Crystal; Space group; System; Theory; Remark; Result; expt.
ordered RbGaSi0.5Ge0.5; P-6m2, #187; -; DFT (LDA); -; cell volume per atom 27.9 Å3/atom; -
moganite (SiO2); C2/c, #15; +1.5% (010) biaxial strain; HISS; -; calculated lowest direct bandgap 8.952 eV; unstrained SiO2 (P42/mnm): optical gap 8.75 eV (single crystal, 290 K, optical absorption threshold)
AgCu2Zn4; I4/mmm, #139; -; DFT-PBEsol; without LO-TO splitting; highest-frequency Γ mode without LO–TO splitting 273 cm-1; -
ScGe2NbO8; I-4, #82; -; DFT-HSE06; -; cell volume per atom 9.9 Å3/atom; -
InRhPdZn; F-43m, #216; fixed CdRhPdZn cell; PET-OMAD-S (machine-learned potential); without LO-TO splitting; highest-frequency Γ mode without LO–TO splitting 198 cm-1; -
AlP; P42/mnm, #136; +3% (100) biaxial strain; SG4; without LO-TO splitting; highest-frequency Γ mode without LO–TO splitting 440 cm-1; -
SrCa2Ga2As4; C2/m; -; DFT-HSE06; -; calculated lowest direct bandgap 0.822 eV; -
LiCdP; R-3m, #166; -; SCAN+rVV10; -; formation energy per atom -0.50 eV atom⁻¹; -
Hf4Si3Ge; Pm; -; DFT-PBEsol; -; "isotropic aggregate VP 5.140 km/s; aggregate shear-wave velocity VS 2.986 km/s; Debye characteristic temperature from elastic data 384.0 K"; -
CaTaVO6; Cm, #8; -; B3PW91; doubtful: it includes the strain energy of another functional's geometry; formation energy referenced to the C2/m phases of CaV2O6 and CaTa2O6 35.37 meV/atom; -
LaCeY6Ag4; I4/mmm; -; MACE-MPA-0 (machine-learned potential); -; formation energy per atom -0.20 eV atom⁻¹; -
Ta2Pd; Fmmm, #69; -; PET-MAD-S 1.6 (machine-learned potential); -; "G_VRH 66.55 GPa; E_Hill 178.7 GPa; ΔE (vs. P4/nmm phase) 16.58 meV/atom; polycrystalline Poisson's ratio ν (Hill average) 0.342; isotropic aggregate VP 4.234 km/s; aggregate shear-wave velocity VS 2.074 km/s"; -
Li6PO5I; F-43m, #216; -; HSE06+BSE; -; "Eb (lowest direct exciton) 0.945 eV; energy of the lowest optically active exciton 5.955 eV; n(589 nm) with excitonic effects 1.840"; -
Hf3Ti3Mo2WCu3; Imm2, #44; -; PET-MAD-S 1.6 (machine-learned potential); -; cell volume per atom 16.1 Å3/atom; -
PtSi4C4Sn; P3m1, #156; +0.5% (11-20) biaxial strain; DFT-HSE06; -; "average DOS within approximately ±0.2 eV of the Fermi level 0.135 states/eV per atom; total energy per atom referenced to zero strain 0.900 meV/atom; average in-plane normal stress (+ tensile, − compressive) 2.060 GPa"; -
Sc2CuAgSe4; Cm, #8; -; DFT-PBEsol; doubtful; static relative permittivity 21.1; -